First-principles data

DFT (r2SCAN) gives ordered Ta0.25Nb0.75P (space group No. 6) a N(E) within ~0.2 eV of EF of 0.621 states/eV per atom. revPBE gives TiIn2MnO6 (space group No. 187) (uniaxially strained by -2% along [11-20]) (remark: doubtful: the average over energy may be far from the value at the Fermi level itself, and can even change the other way) a N(E) within ~0.2 eV of EF of 0.338 states/eV per atom and a near-EF spin polarization of 25.08 %. DFT (r2SCAN) predicts that PdCo (space group No. 187) has a N(E) within ~0.2 eV of EF of 0.869 states/eV per atom, a Fermi-surface average of vF of 3.804 10⁵ m/s, a near-EF spin polarization of -71.57 % and a largest on-site spin moment of 2.134 Bohr magnetons. Measurements on PdCo (phase not stated) find an ordered moment of 2 μB (for Co, neutron diffraction). DFT (LDA) gives CdHg (space group P-6m2) a N(E) within ~0.2 eV of EF of 0.280 states/eV per atom and a Fermi-surface average of vF of 12.37 10⁵ m/s. optB88-vdW predicts that tetrataenite (FeNi) (uniaxially strained by +1.5% along [100]) has a N(E) within ~0.2 eV of EF of 0.636 states/eV per atom, a Fermi-surface average of vF of 4.684 10⁵ m/s, a near-EF spin polarization of -47.03 %, a largest on-site spin moment of 2.586 Bohr magnetons, an elastic strain energy of 1.733 meV per atom and a σ (uniaxial, tension positive) of 3.016 GPa. Experimentally, unstrained FeNi (alloy, Fm-3m) has an ordered moment of 2.6 μB (for Fe, neutron diffuse scattering). DFT (PBEsol) predicts that Mo2TaCN2 (space group No. 187) (at the lattice parameters of TaNb2CN2) has a N(E) within ~0.2 eV of EF of 0.326 states/eV per atom, a ħω_p (directional average) of 4.018 eV, a ħω_p,ab of 4.055 eV, a c-axis unscreened plasma energy of 3.945 eV, a ⟨ρλ⟩ (orientational average) of 14.09 10⁻¹⁶ Ω m² and a basal-plane ρλ of 13.79 10⁻¹⁶ Ω m². DFT (PBE) gives Ag2TaW (space group No. 44) (P = 6 GPa) a N(E) within ~0.2 eV of EF of 0.932 states/eV per atom and a Fermi-surface average of vF of 2.828 10⁵ m/s. rev-vdW-DF2 predicts that Sb2B3As5 (space group No. 42) (P = 0.5 GPa) has a N(E) within ~0.2 eV of EF of 0.423 states/eV per atom. DFT (PBEsol) gives hexagonal VBaSe3 ((0001) in-plane biaxial strain of +2%) a N(E) within ~0.2 eV of EF of 0.844 states/eV per atom and a near-EF spin polarization of 76.04 %. PW91 gives GaLi2PTe (space group No. 123) a N(E) within ~0.2 eV of EF of 0.254 states/eV per atom. PBE+D3(BJ) predicts that SrAu2 (space group P6/mmm) (-1% biaxial strain in the (0001) plane) has a N(E) within ~0.2 eV of EF of 0.325 states/eV per atom, a Fermi-surface average of vF of 8.061 10⁵ m/s, an elastic strain energy of 2.804 meV per atom and an average in-plane stress (σxx + σyy)/2 (tensile > 0) of -1.764 GPa. DFT (PBE) predicts that V2Ga3As3 (space group No. 155) has a N(E) within ~0.2 eV of EF of 0.606 states/eV per atom, a near-EF spin polarization of 31.00 % and a largest on-site spin moment of 0.783 Bohr magnetons. DFT (PBEsol) predicts that AlGeSiO6 (space group No. 3) (at the lattice parameters of GaGeSiO6) has a N(E) within ~0.2 eV of EF of 0.752 states/eV per atom. DFT (PBEsol) gives Ta2Nb2AsP3 (space group Cm) (remark: doubtful) a N(E) within ~0.2 eV of EF of 0.132 states/eV per atom. DFT (PBEsol) predicts that B2 NiSi (space group Pm-3m) has a N(E) within ~0.2 eV of EF of 0.329 states/eV per atom and a Fermi-surface average of vF of 6.726 10⁵ m/s. WC predicts that NiFeB (space group No. 69) ((010) in-plane biaxial strain of -2%) has a N(E) within ~0.2 eV of EF of 0.832 states/eV per atom, a near-EF spin polarization of -10.00 % and a largest on-site spin moment of 1.675 Bohr magnetons. DFT (PBEsol) predicts that TaCsTe3 (space group No. 194) has a N(E) within ~0.2 eV of EF of 0.413 states/eV per atom, an isotropic shear modulus μ (Hill approximation) of 10.24 GPa, a Hill Young's modulus EH of 26.10 GPa, a Poisson's ratio νH in the Hill approximation of 0.274, an isotropic aggregate VP of 2.210 km s⁻¹ and an aggregate shear-wave velocity VS of 1.233 km s⁻¹. DFT (PBEsol) gives Cu2CoSnSe4 (space group I-42m) (+1.2% biaxial strain in the (110) plane) (remark: doubtful: the k-mesh, or the interpolation on it, may be too coarse) a N(E) within ~0.2 eV of EF of 0.502 states/eV per atom. DFT (PBEsol) gives GeTeSe4 (space group Cmmm) (at 1.5 GPa) a N(E) within ~0.2 eV of EF of 0.588 states/eV per atom. DFT (PBEsol) gives NbLiSe3 (space group No. 167) (P = 4 GPa) a N(E) within ~0.2 eV of EF of 0.150 states/eV per atom. DFT (LDA) predicts that TaK2Cl6 (space group No. 225) has a N(E) within ~0.2 eV of EF of 0.683 states/eV per atom. DFT (PBEsol) gives monoclinic WP2 (uniaxially strained by +1% along [001]) a N(E) within ~0.2 eV of EF of 0.258 states/eV per atom, an elastic strain energy of 1.353 meV per atom and a σ (uniaxial, tension positive) of 3.042 GPa. rSCAN predicts that La3Ni2B2N3 (space group I4/mmm) (+1.2% biaxial strain in the (001) plane) has a N(E) within ~0.2 eV of EF of 0.332 states/eV per atom. DFT (PBEsol) predicts that Al3Co (space group No. 221) (uniaxially strained by +2.4% along [111]) has a N(E) within ~0.2 eV of EF of 0.384 states/eV per atom, an elastic strain energy of 3.743 meV per atom and a σ (uniaxial, tension positive) of 3.671 GPa. DFT (PBE) predicts that WMo3 (space group Cmmm) (-3% uniaxial strain along [010]) has a N(E) within ~0.2 eV of EF of 0.609 states/eV per atom. MS2 predicts that Sn4SSe2Te (space group No. 6) (at the lattice parameters of Ge4SSe2Te) has a N(E) within ~0.2 eV of EF of 0.090 states/eV per atom. DFT (LDA) predicts that Co3NiAl4 (space group R3) has a N(E) within ~0.2 eV of EF of 0.776 states/eV per atom. DFT (LDA) gives B2 MnNi (at the lattice parameters of NiGa) a N(E) within ~0.2 eV of EF of 0.895 states/eV per atom, a Fermi-surface average of vF of 3.119 10⁵ m/s, a near-EF spin polarization of -50.77 % and a largest on-site spin moment of 3.206 Bohr magnetons. DFT (PBE) predicts that AgY (space group No. 63) (at the lattice parameters of CaAg) has a N(E) within ~0.2 eV of EF of 1.126 states/eV per atom and a Fermi-surface average of vF of 3.069 10⁵ m/s. SCAN gives MoTiHf2Si4 (space group No. 47) a N(E) within ~0.2 eV of EF of 0.527 states/eV per atom. DFT (r2SCAN) gives Cu2Ir2MoW3 (space group No. 6) ((010) in-plane biaxial strain of -3%) a N(E) within ~0.2 eV of EF of 0.636 states/eV per atom, an elastic strain energy of 51.82 meV per atom and an average in-plane stress (σxx + σyy)/2 (tensile > 0) of -20.30 GPa. revTPSS predicts that Ba2FeTaO6 (space group P4/mmm) (remark: not the ground state) has a N(E) within ~0.2 eV of EF of 0.209 states/eV per atom, a near-EF spin polarization of -62.39 % and a largest on-site spin moment of 3.649 Bohr magnetons.